Formula & Symmetry & Case & Theory & Remark & Average volume per atom [Å3/atom] & observed \\
\hline
ZnCd$_5$SSe$_5$ & P3m1 & - & PBEsol & - & 26.5 & - \\
C34H28N4 & C2/m & at 6 GPa & MACE-MPA-0+D3(BJ) (machine-learned potential) & - & 8.1 & C34H28N4 (C2/m) at ambient pressure: volume 10.25 Å³/atom (296 K, diffraction) \\
Zn$_2$GeO$_4$ & R$\bar{3}$ & -2% strain applied along the [0001] axis & r2SCAN+D3(BJ) & - & 13.1 & unstrained Zn2GeO4 (R-3): volume 13.41 Å³/atom (diffraction) \\
lithium niobite (NbLiO$_2$) & - & +1.5% strain applied along the [1$\bar{1}$00] axis & r2SCAN & - & 9.6 & unstrained NbLiO2 (P63/mmc): volume 9.66 Å³/atom (diffraction) \\
Nb$_2$PdSe$_6$ & C2/m & -1.5% isotropic strain within the (100) plane & rev-vdW-DF2 & - & 21.2 & - \\
C14 Os$_2$Y & - & +2.4% isotropic strain within the (0001) plane & r2SCAN & - & 18.1 & - \\
MgCd2Zn3S6 & P3m1 & - & HSE06 & - & 22.2 & - \\
Au$_3$PdSr$_4$ & Pmm2 & +0.75% strain applied along the [001] axis & MACE-MPA-0 (machine-learned potential) & - & 29.9 & - \\
C$_4$S$_6$ & P2$_1$/c & at 1.5 gigapascals & r2SCAN+D3(BJ) & - & 17.1 & - \\
Cd4Sn4S2Te5Se & P2/m & - & r2SCAN & - & 27.5 & - \\
Al4BN4P & R3m & - & r2SCAN & - & 10.8 & - \\
C10F8 & P21/c & - & r2SCAN+D4 & - & 12.0 & volume 11.76 Å³/atom (100 K, diffraction) \\
TlAgNa$_2$F$_6$ & R3 & at 7.5 gigapascals & PBEsol & - & 12.9 & - \\
FeCN$_2$ & P6$_3$/mmc & - & CHGNet 0.3.0 (machine-learned potential) & not the ground state & 10.5 & volume 10.87 Å³/atom (293 K, diffraction) \\
Al$_{10}$WTa & P312 & - & PBEsol & - & 15.5 & - \\
InSn$_4$AuSb$_4$ & P2 & -1.5% strain applied along the [001] axis & PBEsol & - & 26.3 & - \\